With Boltzmann equation in r2SCAN, with Zn's mass set to 9, we obtain for BeZnO<sub>2</sub> [I-42d, tetragonal] (temperature: 300, grain: 20, mass of: Zn, mass: 9.0) a directionally averaged κ<sub>L</sub> at 300 K from the r2SCAN phonon BTE with one element's mass altered of 77.21 W m⁻¹ K⁻¹, a lattice thermal conductivity along the most conductive direction at 300 K (BTE, r2SCAN, atomic mass of one element changed) of 80.26 W m⁻¹ K⁻¹, a lattice thermal conductivity along the least conductive direction at 300 K (BTE, r2SCAN, one element's atomic mass modified) of 71.11 W m⁻¹ K⁻¹, a lattice thermal conductivity anisotropy κ<sub>max</sub>/κ<sub>min</sub> at 300 K with one element's mass changed (BTE, r2SCAN) of 1.13, a κ<sub>lat</sub> (avg., isotopically pure, 300 K, r2SCAN-BTE, mass of one element modified) of 78.55 W m⁻¹ K⁻¹ and a r²SCAN BTE mode-averaged phonon linewidth normalized by frequency at 300 K with mass substitution on one element of 0.39 %. Calculations on ferroelectric orthorhombic HfO<sub>2</sub> with r2SCAN+rVV10 yield a mean atomic volume of 11.0 Å3/atom. Measurements on HfO2 (P21/c) find a volume of 11.53 Å³/atom (diffraction). With HSE06, we obtain for CaSe [P63/mmc] a mean atomic volume of 32.1 Å3/atom. With HSE06, we obtain for NbKSe<sub>2</sub> [P6<sub>3</sub>/mmc, hexagonal] a theoretical energy band gap of 1.23 eV.